DFT results

r2SCAN meta-GGA predicts that CsIO3 [R3m] has a lattice constant a of 6.631 Å and a lattice constant c of 8.115 Å. In experiments on it, a = 6.605 Å.

r²SCAN+rVV10 predicts that neutral hydrogen at an interstitial site in Cu2GaAlO4 [C2/m] (under +2.4% of biaxial strain in the (10-10) plane, 32-atom cell) (remark: doubtful: the moment doesn't fit the electron count, so bands are partly filled on this k-mesh) has a net spin moment of the cell of 0.875 μB and a largest spin moment on one atom of 0.195 μB.

DFT (PBE) predicts that a neutral molybdenum vacancy defect (next to 6 N) in Nb2Mo2CN3 [P3m1] (32-atom cell) has a density of states within about 0.4 eV of the Fermi level of 0.365 states/eV per atom.

DFT (PBE) gives a neutral Rb vacancy in CsRbI2 [R-3m] (28-atom cell) a largest spin moment on one atom of 0.054 μB.

r2SCAN meta-GGA gives a neutral germanium-on-tin antisite defect in ordered Ge0.875Sn0.125 [Pmn21] (32-atom cell, Ge-rich) a defect formation energy of 0.3 eV.

PET-OMat-S (machine-learned potential) gives the (110) surface of CsCl-type AlPd (10.8 Å film) a surface energy of 1.1 J/m².

DFT (PBEsol) gives the (11-20) surface of ordered Hg0.4Zn0.6S [R3m] (7.8 Å film) a theoretical band gap of 1.5 eV.

DFT (PBEsol) predicts that Sn2Hf3GeSi2O16 [Pmm2] has a mean distance from Hf to its 6 nearest neighbours of 2.055 Å.

DFT-LDA gives FeCoPtNi [P4mm] a lattice constant a of 2.582 Å, a lattice constant c of 6.983 Å, a density of 13.15 g/cm³, a mean distance to the nearest neighbour of 2.472 Å and a shortest distance between two atoms of 2.427 Å.

DFT (PBE) predicts that the (001) surface of ullmannite-type PdSbTe (10.0 Å film) has a surface energy of 0.4 J/m².

PW91 gives Fe [Cmcm] (under +1.5% of biaxial strain in the (10-10) plane) (remark: doubtful) a density of states within about 0.4 eV of the Fermi level of 1.405 states/eV per atom.

DFT-LDA gives the (100) surface of matlockite PbFCl [P4/nmm] (8.0 Å film) a mean distance to the nearest neighbour of 2.505 Å, a distance between the film's outermost nuclei of 6.100 Å and a shortest distance between two atoms of 2.279 Å.

MACE-MPA-0 (machine-learned potential) gives GaAlPSb [P2221] a shear modulus (Hill average) of 33.29 GPa, a Young's modulus (Hill average) of 85.48 GPa, a Poisson's ratio (Hill average) of 0.284, a Vickers hardness (empirical estimate) of 5.027 GPa, a longitudinal speed of sound in a polycrystal of 5.147 km/s and a transverse speed of sound in a polycrystal of 2.828 km/s.

DFT (PBEsol) predicts that the (100) surface of ordered Cd0.8Hg0.2Te [I-4] (15.4 Å film) has a surface energy of 0.5 J/m².

DFT (PBEsol) gives the (11-20) surface of Si2CGe [R3m] (6.8 Å film) (remark: doubtful: it includes the strain energy of another functional's geometry) a surface energy of 0.7 J/m².

EAM (force field) predicts that the (111) surface of Al [Fm-3m] (11.5 Å film) has a surface energy of 0.9 J/m². When Al (Fm-3m) is measured, the mean surface energy is 1.14 J/m² (at 23-32% of melting temperature, possibly oxidized surface, void annealing).

PET-MAD-S 1.6 (machine-learned potential) gives neutral fluorine at an interstitial site in AgAlSb4O12 [P2/m] (36-atom cell, from the pure elements) a defect formation energy of -0.2 eV.

PBE+D3 gives a neutral germanium vacancy defect in CaGaGe [P63/mmc] (36-atom cell, from the pure elements) (remark: doubtful: it includes the strain energy of another functional's geometry) a defect formation energy of 1.5 eV.

DFT (PBEsol) predicts that ordered CdS0.25Se0.75 [R3m] has a lattice constant a of 4.260 Å and a lattice constant c of 41.77 Å.

PET-OMAD-S+D3(BJ) (machine-learned potential) predicts that chlorine incorporated on the tellurium sublattice (site 3 of 5) in ordered Sb2S0.5Te2.5 [P1] (1 in 15) has a substitution energy of -0.5 eV.

PET-OMat-S+D3(BJ) (machine-learned potential) predicts that chalcopyrite-type LiPN2 has a volume of 9 Å³ per atom. Experiment gives LiPN2 (I-42d) a volume of 9.31 Å³/atom (diffraction).

PW91 gives the neutral nitrogen self-interstitial in Mg2SnSiN4 [I-4] (32-atom cell) a theoretical widest gap near the Fermi level of 0.825 eV and a theoretical gap between filled and empty levels of 0.825 eV.

SevenNet-0 (machine-learned potential) gives the (110) surface of B2 CoFe [Pm-3m] (8.0 Å film) a surface energy of 2.0 J/m².

DFT (PBEsol) predicts that the (110) surface of GdN [Fm-3m] (5.2 Å film) has a work function of 2.6 eV.